Simulation summary

r²SCAN predicts that hcp elemental rubidium has a DOS within ~0.2 eV of EF of 0.834 states/eV per atom. GGA-PBE gives PtTiSi2 (Pmn21) a DOS within ~0.2 eV of EF of 0.376 states/eV per atom. r²SCAN predicts that SnGeCS (R3m) (at 4 GPa) has a DOS within ~0.2 eV of EF of 0.201 states/eV per atom. GGA-PBEsol predicts that a 2D sheet of HfZrTaS6 has a DOS within ~0.2 eV of EF of 0.330 states/eV per atom. LDA (VWN) predicts that Cu2GaAl2 (P3m1) (at 6 GPa) has a DOS within ~0.2 eV of EF of 0.280 states/eV per atom. GGA-PBE predicts that RuO2 (I41/amd) has a DOS within ~0.2 eV of EF of 0.668 states/eV per atom. PBE+D3(BJ) predicts that ordered In0.5Ga0.5As0.5Sb0.5 (P3m1) (+1.6% biaxial strain in the (10-10) plane) has a DOS within ~0.2 eV of EF of 0.102 states/eV per atom. r²SCAN predicts that SnZr2CGe2 (I-4m2) (-4.5% biaxial strain in the (001) plane, other dimensions held) has a DOS within ~0.2 eV of EF of 0.372 states/eV per atom, a strain energy per atom of 60.84 meV atom⁻¹ and an avg. in-plane stress (+ = tension) of -9.975 GPa. DFT-LDA predicts that NiCu2Li (P4/mmm) (on the lattice of NiCu2Zn) has a DOS within ~0.2 eV of EF of 0.444 states/eV per atom, a mean Fermi speed of 5.190 10⁵ m/s and a largest on-site spin moment of 0.000 μB. GGA-PBEsol gives L12 YIn3 a DOS within ~0.2 eV of EF of 0.470 states/eV per atom, a directionally averaged bare plasma frequency of 6.434 eV and an orientationally averaged ρλ figure of merit of 10.79 10⁻¹⁶ Ω m². GGA-PBEsol predicts that Hf2Ge (I4/mcm) (+3% biaxial strain in the (100) plane) has a DOS within ~0.2 eV of EF of 0.463 states/eV per atom, a strain energy per atom of 28.84 meV atom⁻¹ and an avg. in-plane stress (+ = tension) of 7.733 GPa. r²SCAN gives rocksalt niobium(IV) carbide (Fm-3m) a DOS within ~0.2 eV of EF of 0.352 states/eV per atom, a mean Fermi speed of 8.408 10⁵ m/s, a G_Hill of 211.2 GPa, a polycrystalline Young's modulus (Hill) of 517.1 GPa, an elastic constant C11 of 676.6 GPa and an elastic constant C12 of 130.2 GPa. When it is measured, the shear modulus is 198 GPa (room-temperature experiment of Brown et al. 1966), the Young's modulus is 580 GPa, the C11 is 620 GPa (rock salt, single crystal) and the C12 is 200 GPa (rock salt, single crystal). GGA-PBE gives rock-salt ZrN (Fm-3m) a DOS within ~0.2 eV of EF of 0.334 states/eV per atom and a mean Fermi speed of 10.25 10⁵ m/s. GGA-PBEsol predicts that B1 hafnium(III) nitride (-2.4% biaxial strain in the (001) plane) has a DOS within ~0.2 eV of EF of 0.297 states/eV per atom and a mean Fermi speed of 10.96 10⁵ m/s. GGA-PBEsol gives Nb2ZrO6 (Immm) a DOS within ~0.2 eV of EF of 0.993 states/eV per atom. LAK predicts that InSbSeTe2 (Imm2) (+2.4% biaxial strain in the (001) plane, other dimensions held) has a DOS within ~0.2 eV of EF of 0.386 states/eV per atom.